Compound	Space group	System	lab value	Theory	Remark	Result
CoZr2	I4/mcm, #140	(1 1 0) surface	-	DFT (r2SCAN)	-	surface energy per unit area 1.9 J/m^2
Zn3Fe13	Pm-3m, #221	-	-	r²SCAN, with independent particles	-	k_film(365 nm) 3.09; n (film, λ = 365 nm) 2.27
Y2B4C	Pbam, #55	(0 2 1) surface	-	DFT (r2SCAN)	-	E_vac − E_F 3.5 eV
BiAl2As	I-42d, #122	(1 1 0) surface	-	r²SCAN+rVV10	-	valence band maximum below the vacuum level 5.0 eV
V5BiO10	P1, #1	-	-	r²SCAN+U	-	formation energy -2.3 eV atom⁻¹
kesterite ZnCu2SiTe4	-	-	-	DFT (r2SCAN)	-	electronic dielectric constant 11.01; lowest optical phonon frequency at Γ 58 cm-1; highest Γ-point phonon frequency including LO–TO splitting 340 cm-1; dielectric factor 1/ε∞ − 1/ε0 in the Fröhlich coupling 0.0110
ordered Mg0.5Cd0.5Te0.5Se0.5	R3m, #160	-	-	r²SCAN+rVV10	-	Fröhlich coupling constant for electrons 0.50; Fröhlich polaron binding energy for electrons 14.4 meV; effective mass of the large electron polaron 0.174 m0; Fröhlich coupling constant for holes 1.01; large hole polaron binding energy 29.9 meV; large-polaron mass m_pol (holes) 0.807 m0
Bi8Se3	R-3m	(0001) surface	-	r²SCAN+rVV10	-	surface energy per unit area 0.3 J/m^2
BeZnTe2	P-4m2, #115	-	-	r²SCAN+rVV10	-	shear modulus 32 GPa; modulus of elasticity 81 GPa
Nb2Ti5O14	Cmmm, #65	-	-	HSEsol	the magnetic order is undecided	maximum magnetic moment on an individual atom 0.62 μ_B; magnetisation μ_0M 0.00 T; lowest energy among non-FM spin configurations, referenced to FM -3 meV per magnetic atom
WTa	Fd-3m, #227	-	-	linear response in r²SCAN	-	λ_ep (r2SCAN) 0.40
HgGeSe	Cmme, #67	-	-	r²SCAN+rVV10	-	ratio of the second-largest to the largest principal plasma energy 0.84; solar absorption efficiency of a flat surface 43 %; T_vis (daylight, 10 nm thick film) 13 %; −ε_1/ε_2 at 633 nm 0.01; 633 nm reflectivity 58 %; polarised reflectance contrast ΔR at 633 nm 40 points
Ba2Cd3In	Cm	-	-	r²SCAN+rVV10, from the optical spectrum	-	Drude plasma frequency 2.84 eV
CsIn3Pb	Cmcm	-	-	r²SCAN+rVV10	-	formation energy -0.2 eV atom⁻¹
Ca2BN	P2_1/c, #14	-	-	DFT (r2SCAN)	-	formation energy -0.7 eV atom⁻¹
CdNb2O6	Pbcn	-	-	DFT (r2SCAN)	-	high-frequency dielectric constant ε_∞ (r2SCAN) 4.85
α-hafnium oxide phosphate	-	-	-	DFT (r2SCAN)	-	average volume per atom 13 A^3/atom
Re2Cs2S5	R-3c, #167	-	volume 29.16 Å³/atom (diffraction)	r²SCAN+rVV10	-	average volume per atom 29 A^3/atom
ordered MgSn0.5Ge0.5N2	Pmn2_1, #31	-	-	AMSET without the carriers' screening of phonons (r²SCAN's bands fitted to HSE06's, with spin-orbit coupling)	-	AMSET-calculated electron mobility μ_e at 300 K 727 cm2/V·s; maximum n-type power factor at 300 K (AMSET) 4.0 μW/(cm K²); thermoelectric power from AMSET for 10¹⁹ electrons/cm³ at 300 K -103 μV/K; maximum n-type thermoelectric figure of merit at 300 K for an assumed κ_L 0.12; AMSET electron mobility along the second-best axis at 300 K 663 cm2/V·s; polar optical phonon scattering rate of electrons in the pure crystal at 300 K 7.0 per ps
mcbirneyite (copper(II) orthovanadate)	-	double counting: following, kelvin: 600	-	r²SCAN+DMFT at 600 K	-	magnetic-ion contribution to the states at the poorer edge of the DMFT gap (0 if there is no gap or a wide band sets it) 42 %
Nb8RaO14	Pbam, #55	-	-	DFT (r2SCAN)	-	magnetic moment 0.0 μB per atom
Y6ZrO12	R-3	-	-	r²SCAN+rVV10	-	formation energy -3.6 eV atom⁻¹
In2CuPSe2	I-4m2, #119	temperature: 300, mass of: Se, mass: 127.6	-	Boltzmann equation in r²SCAN+rVV10, with Se's mass set to 127.6	-	wave-like tunneling fraction of the lattice thermal conductivity at 300 K from the Boltzmann transport equation in r2SCAN with the mass of one element altered 0.87 %; relative weight of four-phonon processes in the scattering of heat-conducting phonons at 300 K after changing the mass of one atomic species (r2SCAN Boltzmann transport) 22.5 %; Λ_50 at 300 K (phonon BTE, r2SCAN, mass of one element changed) 72.8 nm; r2SCAN phonon thermal conductivity in the a direction at 300 K from Boltzmann transport theory with one element's mass artificially altered 8.26 W/(m K); r2SCAN lattice thermal conductivity κ_lat in the b direction at 300 K from the Boltzmann transport equation with one element's mass altered 8.26 W/(m K); c-axis lattice thermal conductivity at 300 K from the Boltzmann transport equation in r2SCAN with the atomic mass of one element altered 4.82 W/(m K)
Zn3BeS4	I-42m	-	-	r²SCANh	-	average volume per atom 18 A^3/atom